Ag2CuAl (P3m1)
functional: RPBE
volume: 16.4 Å³/atom

MgAl3 (Cmmm), +3% biaxial strain in the (001) plane
functional: PBE+D4
volume: 17.8 Å³/atom

Lu2CdS4 (Fd-3m)
functional: DFT-r2SCAN
volume: 24.3 Å³/atom
experimental value: volume 23.41 Å³/atom (diffraction)

wurtzite CuCl (P63mc), ε_[1-100] = +1%, uniaxial
functional: PET-OMat-S+D3(BJ) (machine-learned potential)
volume: 18.8 Å³/atom
experimental value: unstrained CuCl (P63mc): volume 21.25 Å³/atom (diffraction)

Hf2CN (P4/mmm)
functional: PET-OMat-S (machine-learned potential)
volume: 12.1 Å³/atom

MgO2 (Fm-3m)
functional: RPBE
volume: 10.5 Å³/atom

HfZrNbN3 (I4mm)
functional: PET-MAD-S 1.6 (machine-learned potential)
volume: 11.6 Å³/atom

hcp Y (P63/mmc)
functional: DFT-PBEsol
volume: 31.1 Å³/atom
experimental value: volume 33.18 Å³/atom (diffraction)

Mg2PBr (P-6m2)
functional: rev-vdW-DF2
volume: 27.9 Å³/atom

HfGeO4 (P-4m2)
functional: DFT-PBEsol
volume: 10.4 Å³/atom
experimental value: HfGeO4 (I41/a): volume 10.34 Å³/atom (diffraction)

In9Ga3Se6TeS5 (P31m), -1% biaxial strain in the (0001) plane
functional: PET-OMAD-S+D3(BJ) (machine-learned potential)
volume: 25.4 Å³/atom

VW3 (Cmmm), biaxially strained by +2.4% in the (010) plane
functional: PET-OMAD-S (machine-learned potential)
volume: 15.5 Å³/atom

xenotime YPO4 (I41/amd)
functional: DFT-r2SCAN
volume: 12.0 Å³/atom
experimental value: volume 11.90 Å³/atom (diffraction)

SnZn4O5 (R3m)
functional: DFT-PBEsol
volume: 12.8 Å³/atom

Li2HgGeO4 (C2221), +1.5% uniaxial strain along [010]
functional: DFT-PBE
volume: 13.3 Å³/atom

EuSnNAs (P3m1)
functional: DFT-PBE
volume: 22.9 Å³/atom